Computed values

Formula & Space group & System & Theory & Remark & Result & measured \\
\hline
GaSF & Amm2 & - & HSEsol & - & calculated direct gap E_g,dir 3.776 eV & - \\
KPb3 intermetallic & R-3m & - & r²SCAN & - & cell volume per atom 34 Å^3/atom & - \\
hafnium zirconium nitride Hf3Zr2N4 & C2/m & (001) plane strained biaxially by -2.4% & r²SCAN & - & maximum first-shell bond length around nitrogen 2.423 Å; out-of-plane strain normal to (001) 1.885 % & - \\
GdBa2SbO6 & P4/mmm & ordered, space group P4/mmm, 67% unlike pairs & GGA-PBEsol & - & largest atomic spin magnetic moment 6.746 μB; relative energy E_rel (reference: Fm-3m ordering) 68.23 meV atom⁻¹ & - \\
scandium iron oxide ScFeO3 & P4mm & - & rev-vdW-DF2 & - & formation energy -2.3 eV atom⁻¹ & - \\
barium tin fluoride BaSnF6 & Fm-3m & (111) plane strained biaxially by -0.8% & DFT-LDA & doubtful & hole effective mass m_h* harmonically averaged over directions 9.261 m_e & - \\
rutile-type NiF2 & - & - & SevenNet-0 (machine-learned potential) & - & cell volume per atom 11 Å^3/atom & volume = 11.11 Å³/atom (diffraction) \\
Ca2AsI & P3m1 & applied [0001]–[1-100] shear of +1.12% & r²SCAN & doubtful & hole effective mass m_h* harmonically averaged over directions 1.084 m_e & - \\